Calculated properties

Calculations on BaPd2Bi2 (space group P4/mmm) with DFT-r2SCAN yield an E_form of -0.6 eV/atom.

Calculations on SnMg2SiO6 (space group No. 146) (+2.4% uniaxial deformation along [0001]) with DFT-PBE yield a lowest q = 0 optical phonon frequency ν_opt (minus sign if imaginary) of 183.4 1/cm, a one-third of the trace of the high-frequency dielectric tensor of 3.566, a n_avg (long-wavelength limit, mean over directions) of 1.889 and a n_e − n_o of -0.100.

Calculations on RuCo3Si8 (space group No. 47) with PET-OMat-S (machine-learned potential) yield a bulk elastic modulus of 165 GPa.

With DFT-r2SCAN, we obtain for alpha-Al a C44 of 48.19 GPa, a VRH Poisson's ratio of 0.295, a longitudinal sound velocity v_l (polycrystalline) of 7.332 km/s, an aggregate shear-wave velocity V_S of 3.951 km/s and a Debye temperature Θ_D from the average sound velocity of 522.0 K. In the lab, it shows a C44 of 28.5 GPa (cubic, single crystal, 298 K), a Poisson's ratio of 0.34 (face-centered cubic), a longitudinal speed of sound of 6350 m/s (ultrasonic), a transverse speed of sound of 3.1 km/s (273 K) and a Debye temperature of 394 K (fcc, mean value).

Calculations on Ru6MoW (space group No. 187) with PET-OMAD-S (machine-learned potential) yield a V/N of 14 Å³/atom.

Calculations on Mn3MgNa2O8 (space group No. 166) with DFT (LDA) yield a largest single-site spin moment (m_max) of 2.630 μB.

With PET-OMAD-S+D3(BJ) (machine-learned potential), we obtain for SiO2 (space group C2/c) (-1.5% uniaxial strain along [100]) a V/N of 14 Å³/atom. Measurements on unstrained SiO2 (P3221) find a volume of 12.54 Å³/atom (diffraction).

With PBE+D3(BJ), we obtain for TaMoS2Se2 (space group P3m1) (-4.5% biaxial strain in the (0001) plane) a calculated band gap E_g of 0.0 eV.